Fe5Ag5C2 (F-43m)
functional: PBE
E_form: 0.50 eV per atom

Na (Im-3m)
functional: PBEsol
average volume per atom: 36.3 Å3/atom
lab value: volume = 39.49 Å³/atom (293 K, diffraction)